DFT results

## Cd6TeS5 (P31m)
PBE0 results
theoretical energy gap: 2.58 eV

## Mo2V3 (R-3m), uniaxial strain ε = -1.5% along [11-20]
r2SCAN results
average strain perpendicular to the loading direction: 0.583 %

## AlGa7S8 (P3m1), -1% (0001) biaxial strain
HSE06+D3 results
theoretical minimum vertical band gap: 3.148 eV
harmonic mean of the directional hole effective masses: 0.695 m_0
energy difference ΔE with respect to the unstrained lattice: 2.233 meV/atom
mean in-plane stress (negative in compression): -1.504 GPa

## RhFeCrGe (F-43m)
WC results
E_f: -0.12 eV atom⁻¹

## SrAuAs (P-6m2), +1.6% biaxial strain in the (0001) plane
v2-sregTM results
density of states N(E) averaged over approximately E_F ± 0.2 eV: 0.048 states/eV per atom

## Ta7CaO9 (P4/mmm), at the lattice parameters of BaTa7O9
r2SCAN results
density of states N(E) averaged over approximately E_F ± 0.4 eV: 0.201 states/eV per atom
G_VRH: 116.8 GPa
Young's modulus (Voigt–Reuss–Hill average): 295.6 GPa
elastic modulus C11: 505.1 GPa
elastic modulus C12: 99.53 GPa
elastic modulus C13: 91.95 GPa

## BiSnAu2 (R-3m)
r2SCAN results
density of states N(E) averaged over approximately E_F ± 0.2 eV: 0.413 states/eV per atom
average Fermi velocity: 10.79 10⁵ m/s
relative total energy (Cm phase taken as zero): 31.59 meV/atom

## CoB (Pnma)
r2SCAN results
a: 5.116 Å
b-axis lattice constant: 3.044 Å
cell length c: 3.886 Å
mass density: 7.654 g cm⁻³
mean nearest-neighbor separation: 1.951 Å
shortest Co–X distance (X in the first shell): 2.066 Å
experiment: a = 5.243, b = 3.037, c = 3.948 Å (diffraction, on the paper's own axes), density = 7.25 g/cm³ (orthorhombic)

## Ta4Pt3 (P6/mmm)
HSE06 results
density of states N(E) averaged over approximately E_F ± 0.2 eV: 0.364 states/eV per atom

## ZnTe (P6422)
PBEsol results
E_f: -0.27 eV atom⁻¹
experiment: ZnTe (F-43m): formation enthalpy = -117.6 kJ/mol

## A15 V3Si (Pm-3n), +1.5% uniaxial strain along [111]
r2SCAN results
a: 4.690 Å
mass density: 5.827 g cm⁻³
mean nearest-neighbor separation: 2.414 Å
shortest Si–X distance (X in the first shell): 2.621 Å
longest Si bond length in the first coordination shell: 2.622 Å
average strain perpendicular to the loading direction: -0.521 %
experiment: unstrained V3Si (A15, Cr3Si type, Pm-3n): a = 4.71 Å; unstrained V3Si (cubic, Pm-3n): density = 5.74 g/cm³

## ReCsCl6 (R-3m)
MACE-MPA-0 (machine-learned potential) results
elastic modulus C11: 18.34 GPa
elastic modulus C12: 7.86 GPa
elastic modulus C13: 2.93 GPa
elastic modulus C33: 23.43 GPa
elastic modulus C44: -0.48 GPa

## Ir4WMoSi2 (P4/mmm)
PBEsol results
volume: 13.7 Å3/atom

## TaW2Ti4Nb2 (C2/m)
optB88-vdW results
density of states N(E) averaged over approximately E_F ± 0.2 eV: 1.427 states/eV per atom

## Ni5In2 (Cccm)
PET-OMat-S (machine-learned potential) results
G_VRH: 50.99 GPa
Young's modulus (Voigt–Reuss–Hill average): 136.6 GPa
Voigt-Reuss-Hill Poisson ratio ν_VRH: 0.340
polycrystalline P-wave velocity: 4.803 km/s
transverse elastic wave velocity in the polycrystal: 2.367 km/s
θ_D from elastic constants: 331.2 K

## hafnium(IV) chloride (P2/c), -1% (001) biaxial strain
rev-vdW-DF2 results
energy difference ΔE with respect to the unstrained lattice: 0.686 meV/atom
mean in-plane stress (negative in compression): -0.266 GPa

## MoNb3Hf2N6 (Amm2), -1% (001) biaxial strain
PBEsol results
density of states N(E) averaged over approximately E_F ± 0.4 eV: 0.358 states/eV per atom
energy difference ΔE with respect to the unstrained lattice: 4.456 meV/atom
mean in-plane stress (negative in compression): -6.613 GPa

## rock-salt RbF (Fm-3m), +1% uniaxial strain along [110]
PBEsol results
volume: 22.1 Å3/atom
experiment: unstrained RbF (Fm-3m): volume = 22.43 Å³/atom (diffraction)

## dizirconium silicide (Pnma)
PET-MAD-S 1.6 (machine-learned potential) results
relative total energy (P4/nmm phase taken as zero): -33.94 meV/atom

## FeKF6 (R-3)
r2SCAN results
total magnetic moment per atom: 0.38 μB/atom

## diindium selenide (P-3m1)
MACE-MPA-0 (machine-learned potential) results
volume: 28.6 Å3/atom

## AuAgBr5 (C2/m), -0.8% biaxial strain in the (100) plane
HSE06+D3(BJ) results
remark: doubtful: the k-mesh, or the interpolation on it, may be too coarse
density of states N(E) averaged over approximately E_F ± 0.2 eV: 0.066 states/eV per atom

## CoSbTe (Pmn2_1)
HSE06 results
density of states N(E) averaged over approximately E_F ± 0.2 eV: 0.114 states/eV per atom

## CdSb2 (I4_122)
PET-MAD-S 1.6 (machine-learned potential) results
remark: without LO-TO splitting
highest-frequency Γ mode without LO–TO splitting: 177 cm-1